DFT results

According to PBEsol, CaMgC4 in Cmmm has a formation energy of 0.30 eV/atom.

According to LDA, KICl2 in P63/mmc has a formation energy of -1.32 eV/atom.

According to PBEsol+D3(BJ), MgLaCuP2 in P3m1 has a formation energy of -0.87 eV/atom.

At the r2SCAN level, TiCu in Pmma (remark: doubtful: it relaxed to a cell whose proportions differ from the given one's by over 8%) shows a formation energy of -0.10 eV/atom. Experiment gives TiCu (P4/nmm) a formation enthalpy of -19.2 kJ/mol (powder, high-temperature calorimetry).

At the AM05 level, ZnSbTe in Pmn2_1 shows a formation energy of 0.00 eV/atom.

According to PET-MAD-S 1.6 (machine-learned potential), Ag2CuAsSe4 in I-4 has a formation energy of -0.14 eV/atom.

According to LDA, HfPtS4 in P-3m1 has a formation energy of -1.12 eV/atom.

At the PBEsol level, CaSb2 in Cmcm shows a formation energy of -0.66 eV/atom.